Simulation summary

Experiment gives unstrained AlN (P63mc) a volume of 10.43 Å³/atom (diffraction). When zinc blende AlN ((110) in-plane biaxial strain of -0.8%) is calculated with MEAM (force field), the volume is 10 Å³/atom.
We ran DFT-PBEsol on CdHgS2 (P3m1, No. 156) and found that its density is 6.220 g/cm³, its mean distance to the nearest neighbour is 2.534 Å, its lattice constant a is 4.150 Å, its lattice constant c is 6.751 Å and its mean distance from the S site to its 4 nearest neighbours is 2.538 Å.
When CdHgSSe (R3m, No. 160) ((0001) in-plane biaxial strain of -3%) is calculated with vdW-DF-cx, the volume is 26 Å³/atom.
We ran GW (G0W0@PBE) on SnSiO4 (Cmmm, No. 65) and found that its calculated smallest direct gap is 4.138 eV.
When TlGaSSe (P-6m2) (+1% uniaxial strain along [1-100]) is calculated with PBE+D3(BJ), the volume is 26 Å³/atom.
We ran HSE06@PBE on GaBP2 (P-4m2) and found that its calculated smallest direct gap is 1.088 eV.
When WMoS2Se2 (P-6m2) (+3% biaxial strain in the (0001) plane) is calculated with PBE+D3(BJ), the volume is 19 Å³/atom.
Experimentally, ZrN (Fm-3m) has a shear modulus of 157 GPa (cubic rocksalt), a C11 of 471 GPa (rock salt), a Poisson's ratio of 0.26 and a Debye temperature of 515 K (calorimetric, heat capacity). When rock salt ZrN (Fm-3m, No. 225) is calculated with DFT-PBEsol (remark: doubtful), the shear modulus (Hill average) is 161.9 GPa, the elastic constant C11 is 589.5 GPa, the Poisson's ratio (Hill average) is 0.250, the longitudinal speed of sound in a polycrystal is 8.104 km/s, the transverse speed of sound in a polycrystal is 4.679 km/s and the elastic Debye temperature is 679.1 K.
When Ta2Si (I4/mcm) (+1.5% biaxial strain in the (001) plane) is calculated with DFT-PBE, the density of states within about 0.2 eV of the Fermi level is 0.561 states/eV per atom.
Measurements on SiC (24-layer polytype, R3m) find a volume of 10.37 Å³/atom (diffraction). We ran rev-vdW-DF2 on SiC (P6_3/mmc, No. 194) and found that its volume is 15 Å³/atom.
When In4Ga4P5As3 (Cm, No. 8) (ordered Cm structure with 58% unlike-atom pairs) is calculated with DFT-PBE, the energy of formation is -0.3 eV/atom.
When Hg2Mg3S4Se (R3m) (-1% biaxial strain in the (0001) plane) is calculated with SevenNet-0 (machine-learned potential), the volume is 25 Å³/atom.
When TiSn3S6Se2 (Cm, No. 8) ((001) in-plane biaxial strain of +2.4%) is calculated with PET-MAD-S 1.6+D3(BJ) (machine-learned potential), the volume is 24 Å³/atom.
We ran DFT-PBE on Hf2CoPt3Si4 (C222) and found that its energy of formation is -0.7 eV/atom.
When GaB5N3P3 (P3m1) is calculated with rev-vdW-DF2, the volume is 11 Å³/atom.
When PdRhCo4Pt2 (P2/m, No. 10) is calculated with MACE-MPA-0 (machine-learned potential), the lowest optical phonon at the zone centre (negative if imaginary) is 22.25 cm⁻¹.
When PbSi (Pm-3m) is calculated with DFT (r2SCAN) (remark: doubtful: it includes the strain energy of another functional's geometry), the energy relative to the I-4m2 structure is 97.00 meV/atom.
We ran PET-OMAD-S (machine-learned potential) on Cu2O (R-3m, No. 166) (+2.4% uniaxial strain parallel to [1-100]) and found that its energy relative to the unstrained cell is 0.192 meV/atom and its uniaxial stress, positive in tension is 0.116 GPa.
We ran DFT (r2SCAN) on Ag3CuCo2Sn2 (Amm2) (remark: doubtful: it includes the strain energy of another functional's geometry) and found that its energy of formation is 0.3 eV/atom.
When TaTiN2 (P-6m2, No. 187) is calculated with PET-OMAD-S (machine-learned potential), the shear modulus (Hill average) is 176.4 GPa, the Young's modulus (Hill average) is 436.8 GPa, the elastic constant C11 is 517.1 GPa, the elastic constant C12 is 137.1 GPa, the elastic constant C13 is 135.5 GPa and the elastic constant C33 is 663.8 GPa.
We ran DFT-PBEsol on Li2TaNbO6 (C2, No. 5) (+1.2% uniaxial strain parallel to [010]) and found that its volume is 12 Å³/atom.
When K2TaNbO6 (R3m, No. 160) ((0001) in-plane biaxial strain of -0.75%) is calculated with DFT-PBE (remark: doubtful), the hole mass (harmonic mean over directions) is 1.453 m_e.
We ran DFT-PBEsol on Ge2N2O (Cmc2_1, No. 36) and found that its shear modulus (Hill average) is 59.86 GPa, its Young's modulus (Hill average) is 143.1 GPa, its Poisson's ratio (Hill average) is 0.195, its longitudinal speed of sound in a polycrystal is 5.902 km/s and its transverse speed of sound in a polycrystal is 3.633 km/s.
When HfMoN2 (P-3m1) is calculated with rSCAN (remark: doubtful), the density of states within about 0.2 eV of the Fermi level is 0.273 states/eV per atom.